Computed values

| Crystal | Symmetry | observed | Method | Result |
|---|---|---|---|---|
| Cs₂ZrI₆ (cesium hexaiodozirconate) | No. 225 | - | rev-vdW-DF2 | calculated band gap 1.65 eV |
| Eu₂SiS₄ (europium(II) thiosilicate) | No. 4 | - | PBE | energy of formation -1.55 eV per atom |
| YZrFe₄Si₄ | No. 123 | - | r²SCAN | density 5.74 g/cm³; energy above competing phases 15 meV/atom; cohesive energy 5.27 eV/atom; states at Fermi level 0.34 per eV per atom |
| CsAcCdTe₃ | No. 63 | - | r²SCAN | density 5.51 g/cm³; energy above competing phases -12 meV/atom; cohesive energy 3.41 eV/atom |
| La₂LuSi₂ | No. 127 | - | r²SCAN | energy of formation -0.75 eV per atom |
| Li₂CoGeO₄ | No. 7 | - | PBE | largest atomic moment 2.34 μB; magnetisation 0.00 T; lead of parallel spins over the best other order -4 meV per magnetic atom |
| Na₄FeO₄ (sodium ferrate(IV)) | No. 15 | Na4FeO4 (P-1): ordered moment 3.36 μB (for Fe, 2 K, neutron powder diffraction) | r²SCAN+U | largest atomic moment 3.12 μB; magnetisation 0.38 T; lead of parallel spins over the best other order 3 meV per magnetic atom |
| Cs2V5O13 | I4mm | - | r²SCAN+U | volume 17.9 Å³ per atom |